DFT-HSE06 predicts that orthorhombic potassium thallium chloride (K2TlCl3) (space group Immm, No. 71) has a theoretical band gap of 4.9 eV.
DFT (LDA) predicts that a (11-20)-oriented surface of hexagonal lithium oxide (LiO) (space group P-6m2, No. 187) (9.3 Å film) has a theoretical band gap of 1.5 eV. In experiments on bulk LiO (P63/mmc), the optical gap is 3.0 eV (powder, 295 K, UV/Vis diffuse reflectance).
DFT-HSE06 gives the (001) surface of CsBH4 (space group F-43m) (14.4 Å film) a theoretical band gap of 6.7 eV.
PBEsol+DMFT gives a (110)-oriented surface of tetragonal manganese tin telluride (MnSn4Te5) (space group I4, No. 79) (20.7 Å film) (remark: not the ground state) a theoretical band gap of 0.9 eV.
DFT-PBEsol gives cubic NbRhCuIn intermetallic (space group F-43m, No. 216) (remark: doubtful: the gap is so narrow that the bands may be crossed or inverted) a theoretical band gap of 0.1 eV.
HISS predicts that a (110)-oriented surface of cubic ScHfRhCo intermetallic (space group F-43m, No. 216) (11.2 Å film) has a theoretical band gap of 0.0 eV.
HSE06+D3(BJ) predicts that a sheet of 2H-VSe2 (1 layer) has a theoretical band gap of 0.9 eV.
HSE12 predicts that cubic rubidium rhenium iodide (Rb2ReI6) (space group Fm-3m, No. 225) (remark: not the ground state) has a theoretical band gap of 2.4 eV.
DFT-HSE06 gives a (001)-oriented surface of orthorhombic Sr3ZnIn intermetallic (space group Cmcm, No. 63) (11.3 Å film) a theoretical band gap of 0.0 eV.
DFT-HSE06 predicts that rhombohedral CsClF6 (space group R-3, No. 148) has a theoretical band gap of 4.8 eV.
DFT-HSE06 predicts that orthorhombic lead selenide (PbSe) (space group Immm, No. 71) has a theoretical band gap of 0.8 eV. When PbSe (phase not stated) is measured, the band gap is 0.27 eV (bulk).
BEEF-vdW predicts that orthorhombic vanadium gallium oxide (VGaO3) (space group Cmcm, No. 63) (remark: not the ground state) has a theoretical band gap of 0.3 eV.
DFT-HSE06 predicts that a (100)-oriented surface of monoclinic RuCoNi intermetallic (space group C2/m, No. 12) (5.2 Å film) has a theoretical band gap of 0.0 eV.
DFT-HSE06 gives monoclinic yttrium scandium aluminum nitride (YSc3Al2N6) (space group Pm, No. 6) a theoretical band gap of 2.0 eV.
DFT-r2SCAN gives orthorhombic Rb2Hg4ScAlTe8 (space group P222, No. 16) a theoretical band gap of 1.4 eV.
vdW-DF-cx predicts that the (10-10) surface of La6IrSn2 (space group P-62m) (7.3 Å film) has a theoretical band gap of 0.0 eV.